First-principles data

* Sn<sub>2</sub>GeSeTe<sub>2</sub> (P3m1): DFT (PBEsol) cell length a 4.264 Å, cell length c 10.63 Å, ρ 6.392 g/cm3, average nearest-neighbor distance ⟨d<sub>NN</sub>⟩ 2.930 Å, shortest Te–X distance (X in the first shell) 2.884 Å, maximum distance from Te to its first-shell neighbors 3.230 Å
* InAu<sub>7</sub>O<sub>4</sub> (C2/m): DFT (PBE) cell length a 7.095 Å, unit-cell parameter b 6.611 Å, cell length c 9.963 Å, ρ 11.19 g/cm3, average nearest-neighbor distance ⟨d<sub>NN</sub>⟩ 2.093 Å, conventional unit cell angle β 98.46 deg
* PbGe<sub>2</sub>C (P3m1), 4 GPa: r²SCAN+rVV10 cell length a 3.185 Å, cell length c 8.341 Å, ρ 8.259 g/cm3, average nearest-neighbor distance ⟨d<sub>NN</sub>⟩ 2.202 Å, shortest Pb–X distance (X in the first shell) 2.425 Å, maximum distance from Pb to its first-shell neighbors 2.425 Å
* Pb<sub>6</sub>S<sub>5</sub>Se (P-3m1): DFT (PBEsol) cell length a 4.197 Å, cell length c 20.56 Å, ρ 7.848 g/cm3, average nearest-neighbor distance ⟨d<sub>NN</sub>⟩ 2.961 Å
* ZrTi<sub>4</sub>N<sub>5</sub> (Immm), -1% biaxial strain parallel to (001): DFT (r2SCAN) cell length a 3.020 Å, unit-cell parameter b 4.292 Å, cell length c 15.36 Å, ρ 5.882 g/cm3, average nearest-neighbor distance ⟨d<sub>NN</sub>⟩ 2.117 Å, shortest N–X distance (X in the first shell) 2.108 Å
* BaPbNiO<sub>3</sub> (Imm2), 2.5 GPa: DFT (PBEsol) cell length a 3.709 Å, unit-cell parameter b 3.827 Å, cell length c 12.80 Å, ρ 8.243 g/cm3, average nearest-neighbor distance ⟨d<sub>NN</sub>⟩ 2.111 Å
* orthorhombic ZnSiN<sub>2</sub>, 20 GPa: DFT (r2SCAN) cell length a 5.095 Å, unit-cell parameter b 6.094 Å, cell length c 4.903 Å, ρ 5.301 g/cm3, average nearest-neighbor distance ⟨d<sub>NN</sub>⟩ 1.770 Å, shortest Zn–X distance (X in the first shell) 1.968 Å; vs measured: ZnSiN2 (Pna21): a = 5.246, b = 6.28, c = 5.022 Å (powder XRD, on the paper's own axes)
* Ba<sub>2</sub>TaSnO<sub>6</sub> (P4/mmm), +1.2% biaxial strain parallel to (001): DFT (PBEsol) cell length a 4.198 Å, cell length c 8.368 Å, ρ 7.547 g/cm3, average nearest-neighbor distance ⟨d<sub>NN</sub>⟩ 2.220 Å, shortest Ta–X distance (X in the first shell) 1.946 Å, maximum distance from Ta to its first-shell neighbors 2.099 Å
* SnSe<sub>2</sub> (Ibam): r²SCAN+D3(BJ) cell length a 6.366 Å, unit-cell parameter b 9.308 Å, cell length c 6.652 Å, ρ 4.662 g/cm3, average nearest-neighbor distance ⟨d<sub>NN</sub>⟩ 2.553 Å, shortest Se–X distance (X in the first shell) 2.553 Å; vs measured: SnSe2 (trigonal, P-3m1): density = 6.01 g/cm³
* SnGeSc2Sb2S8 (C222), (001) biaxial strain, ε = +4.5%: DFT (PBEsol) cell length a 7.931 Å, unit-cell parameter b 11.19 Å, cell length c 7.335 Å, ρ 3.987 g/cm3, average nearest-neighbor distance ⟨d<sub>NN</sub>⟩ 2.611 Å, shortest Ge–X distance (X in the first shell) 2.613 Å
* MgZnGe<sub>2</sub>O<sub>6</sub> (R3), +0.8% strain applied along the [0001] axis: DFT (PBEsol) cell length a 4.970 Å, cell length c 13.95 Å, ρ 5.527 g/cm3, average nearest-neighbor distance ⟨d<sub>NN</sub>⟩ 1.911 Å, shortest Zn–X distance (X in the first shell) 1.992 Å, maximum distance from Zn to its first-shell neighbors 1.992 Å
* ZnCd<sub>2</sub>Hg<sub>3</sub>S<sub>3</sub>Te<sub>3</sub> (Cm): DFT (r2SCAN) cell length a 7.569 Å, unit-cell parameter b 13.13 Å, cell length c 7.511 Å, ρ 6.474 g/cm3, average nearest-neighbor distance ⟨d<sub>NN</sub>⟩ 2.541 Å, conventional unit cell angle β 109.6 deg
* Ti<sub>4</sub>ZnPbC<sub>2</sub> (P-6m2), -1% strain applied along the [11-20] axis: DFT (PBE) cell length a 3.146 Å, cell length c 13.87 Å, ρ 6.856 g/cm3, average nearest-neighbor distance ⟨d<sub>NN</sub>⟩ 2.334 Å, shortest Ti–X distance (X in the first shell) 2.121 Å, maximum distance from Ti to its first-shell neighbors 2.140 Å
* In<sub>4</sub>PAs<sub>3</sub> (Pmm2), +1.2% biaxial strain parallel to (001): DFT (PBE) cell length a 4.388 Å, unit-cell parameter b 8.789 Å, cell length c 6.040 Å, ρ 5.098 g/cm3, average nearest-neighbor distance ⟨d<sub>NN</sub>⟩ 2.644 Å, shortest P–X distance (X in the first shell) 2.605 Å
* SrCaFeNbO6 (F-43m, no. 216): DFT (PBE) cell length a 7.857 Å, ρ 5.101 g/cm3, average nearest-neighbor distance ⟨d<sub>NN</sub>⟩ 2.117 Å
* MoAg (P4/mmm), -1.2% biaxial strain parallel to (001): DFT (PBEsol) cell length a 2.610 Å, cell length c 4.550 Å, ρ 10.92 g/cm3, average nearest-neighbor distance ⟨d<sub>NN</sub>⟩ 2.610 Å, shortest Mo–X distance (X in the first shell) 2.610 Å, maximum distance from Mo to its first-shell neighbors 2.930 Å